Calculated properties

Compound & Space group & System & experiment & Theory & Remark & Result \\
\hline
Er & P63/mmc & - & a = 3.56 Å (hexagonal) & r2SCAN0 & - & unit-cell edge length a 3.568 Å; cell length c 5.760 Å \\
halite (common salt) & - & at the r²SCAN equilibrium geometry & electronic permittivity 2.34 & r2SCAN with independent particles and HSE06's gap & - & high-frequency dielectric constant ε$_∞$ 2.51 \\
Cu$_2$InMn & Fm-3m & at the r²SCAN equilibrium geometry & - & RPA & - & energy of cohesion 2.92 eV atom⁻¹ \\
half-Heusler ErPdSb & - & - & - & vdW-DF2 & - & elastic stiffness coefficient c$_{33}$ 107 GPa; elastic stiffness coefficient c$_{44}$ 37.0 GPa; elastic stiffness coefficient c$_{66}$ 37.0 GPa \\
spinel zinc chromite & - & - & bulk modulus 183.1 GPa (spinel) & PBE+U & - & bulk modulus B$_0$ 174 GPa \\
andradite (Ca$_3$Fe$_2$O$_{12}$Si$_3$) & - & - & a = 12.048 Å (garnet, 298 K, X-ray diffraction) & RPBE & - & unit-cell edge length a 12.321 Å \\
alpha-zirconium tungstate & - & at the r²SCAN equilibrium geometry & band gap 4.0 eV (powder) & HISS & - & theoretical smallest direct band-gap energy E$_g$,dir 6.05 eV \\
tetragonal bismuthyl bromide & P4/nmm & - & - & vdW-DF2 & without LO-TO splitting & highest phonon wavenumber at q = 0 (without LO–TO splitting) 423 cm-1 \\
kamiokite (Fe$_2$Mo$_3$O$_8$) & - & - & - & DFT (PBEsol) & - & ΔH$_f$ -1.70 eV atom⁻¹ \\
cubic Hf3N4 & I-43d & - & - & RPBE & - & ΔH$_f$ -1.31 eV atom⁻¹ \\
strontium pyroniobate (Sr$_2$Nb$_2$O$_7$) & Cmc2$_1$ & - & volume 13.58 Å³/atom (diffraction) & HSEsol & - & V/N 13.5 Å³/atom \\
beta-silver monoiodide & P6$_3$mc & - & C33 35.4 GPa (β, single crystal, 298 K, constant electric field), C44 3.73 GPa (295 K), C66 3.99 GPa (wurtzite, 298 K) & MS2 & - & elastic stiffness coefficient c$_{33}$ 42.0 GPa; elastic stiffness coefficient c$_{44}$ 4.6 GPa; elastic stiffness coefficient c$_{66}$ 5.1 GPa \\
rock-salt AgCl & Fm-3m & - & bulk modulus 42 GPa (300 K, isothermal, from elastic constants) & HSE06+D3 & - & bulk modulus B$_0$ 51 GPa \\
manganese(II) tungstate & No. 13 & - & volume 11.53 Å³/atom (diffraction) & optB88-vdW & - & V/N 11.4 Å³/atom \\
CaCuO$_7$P$_2$ & P2$_1$/c & - & volume 11.77 Å³/atom (diffraction) & r2SCANh & - & V/N 11.7 Å³/atom \\
calcite-type manganous carbonate & - & - & C33 133 GPa (Brillouin scattering), C44 44.5 GPa (Brillouin scattering), C66 66 GPa (Brillouin scattering) & r2SCAN+D4 & - & elastic stiffness coefficient c$_{33}$ 128 GPa; elastic stiffness coefficient c$_{44}$ 43.5 GPa; elastic stiffness coefficient c$_{66}$ 62.9 GPa \\